formula  space group  system  measured  method  remark  result
NiSi  Pmmn  Ge substituting for Si, 1 in 16  -  PBEsol  -  N(E) within ~0.4 eV of EF 0.289 states/eV per atom
Ca4PBiO  I4mm  -  -  PBE  -  a 4.607 Å; cell parameter along the c axis 16.34 Å
ZnSe  -  slab model of the (110) surface, ~12 Å thick, outermost Se replaced by Te  -  HSE06  -  theoretical electronic band gap 2.3 eV
InGaSeTe  R3m  -  -  HSE06@PBE  -  theoretical electronic band gap 0.9 eV
B1 AgCl  -  -  volume 21.33 Å³/atom (diffraction)  PBE  -  cell volume per atom 22 A^3/atom
VRuN  I-4m2  -  -  r2SCAN  doubtful: it includes the strain energy of another functional's geometry  E_f -0.4 eV/atom
Heusler VMn2Al  -  (110) slab, 8.1 Å thick layer  -  PBE  doubtful  workfunction 4.8 eV
ordered Ga0.5Al0.5  Cm  (010) slab, 5.9 Å thick layer  -  PBEsol  -  workfunction 4.4 eV
HfSn2S6  C2/m  sheet, 2 layers  -  PET-OMAD-S+D3(BJ) (machine-learned potential)  -  cleavage energy 0.5 J/m²
L10 NiCu  P4/mmm  (110) slab, 14.0 Å thick layer  -  PBE  -  workfunction 4.6 eV
GaVC2  P6_3mc  (11-20) slab, 6.6 Å thick layer  -  PBEsol  -  mean nearest-neighbour distance 1.873 Å; vertical distance between the film's topmost and bottommost nuclei 4.991 Å; smallest interatomic separation 1.773 Å
Hf2GaSb3  P-4m2  neutral Sb-on-Hf antisite, 24-atom cell  -  r2SCAN  -  N(E) within ~0.4 eV of EF 0.378 states/eV per atom
Mg6TeSeO12  R-3  -  -  PBEsol  -  GH 73.90 GPa; aggregate Young's modulus Y (VRH) 186.8 GPa; stiffness matrix element C11 240.8 GPa; stiffness matrix element C12 87.41 GPa; stiffness matrix element C13 80.75 GPa; stiffness matrix element C33 212.1 GPa
CsKRb2Zr2F12  P3m1  -  -  r2SCAN  -  density 3.978 g/cm³; mean nearest-neighbour distance 2.213 Å; a 6.156 Å; cell parameter along the c axis 9.582 Å; mean Cs–neighbor distance (12 nearest neighbors) 3.106 Å; mean K–neighbor distance (12 nearest neighbors) 3.037 Å
ordered Sn0.5Ge0.5O2  Cmmm  vanadium-on-Sn substitution, 1-in-4 replacement  -  PBEsol+U  doubtful  theoretical width of the largest electronic gap close to EF 1.623 eV
CeLaH4  R-3m  -  -  LAK  doubtful  N(E) within ~0.4 eV of EF 0.885 states/eV per atom; spin polarization near the Fermi level 66.40 %
PbSnSSe  R3m  (11-20) slab, 8.5 Å thick layer  -  r²SCAN+rVV10  -  ionization energy 4.6 eV
ordered Si1.5Ge0.5C  I-4m2  (100) slab, 6.6 Å thick layer  -  PBE  -  workfunction 4.4 eV
Ti3IrSi4  Pm  Bi substituting for Si (site 4 of 4), 6.25% Bi  -  r2SCAN  -  N(E) within ~0.4 eV of EF 0.529 states/eV per atom
BiYO2Te  I4mm  (100) slab, 7.8 Å thick layer  -  r²SCAN+SOC  -  ionization energy 4.1 eV
GeSiO4  P21/c  Al substituting for Si, 1 in 6  -  PBE  -  a 5.194 Å; b-axis length 4.380 Å; cell parameter along the c axis 5.195 Å; ⟨d⟩ from the doped site to its 6 NNs 1.898 Å; ΔV_atom/V_atom 1.294 %
TaSnSe4  P2/m  two-dimensional crystal, 1-layer-thick film  -  PBE+D3(BJ)  -  E_f -0.4 eV/atom
TiO2  P3221  (10-11) surface, 3.9 Å film  -  PBEsol  -  mean nearest-neighbour distance 1.866 Å; vertical distance between the film's topmost and bottommost nuclei 2.003 Å; smallest interatomic separation 1.863 Å
ordered Ba0.2Sr0.8O  Immm  (010) slab, 5.2 Å thick layer  -  PBE  doubtful: it includes the strain energy of another functional's geometry  surface energy 0.4 J/m²
In3Al2GaSe6  -  two-dimensional crystal  -  r2SCAN  doubtful  ionization energy 6.5 eV
CoSn2  I4/mcm  (101) surface, 10.4 Å film  -  PBE  -  mean nearest-neighbour distance 2.638 Å; vertical distance between the film's topmost and bottommost nuclei 9.032 Å; smallest interatomic separation 2.554 Å
InGaS2  P63mc  sheet, 1 layer  -  HSE06@PBE  -  theoretical electronic band gap 2.9 eV
Mg2CdZnTe4  Cm  neutral Te vacancy (VTe) (next to 1 Cd, 2 Mg and 1 Zn), relative to the pure elements, supercell of 32 atoms  -  AM05  doubtful: it includes the strain energy of another functional's geometry  formation enthalpy 3.1 eV
low cristobalite (SiO2)  -  (100) slab, 5.1 Å thick layer  SiO2 (phase not stated): mean surface energy 0.2577 J/m² (powder, filler surface in air, sum of dispersion and polar components, gravimetric wetting measurement)  non-SCC DFTB (tight binding)  -  surface energy 0.9 J/m²
ScGaAlN3  P3m1  (11-20) slab, 6.4 Å thick layer  -  PBEsol  -  surface energy 1.7 J/m²
Cd2Sn3O8  C2/m  neutral Cd vacancy (VCd), relative to the pure elements, supercell of 26 atoms  -  PBE  -  formation enthalpy 5.7 eV
α-CsCl  Pm-3m  (110) surface, 23.0 Å film  CsCl (Pm-3m): ionisation energy 7.71 eV (photoelectric threshold)  HSE06@PBE  -  ionization energy 6.4 eV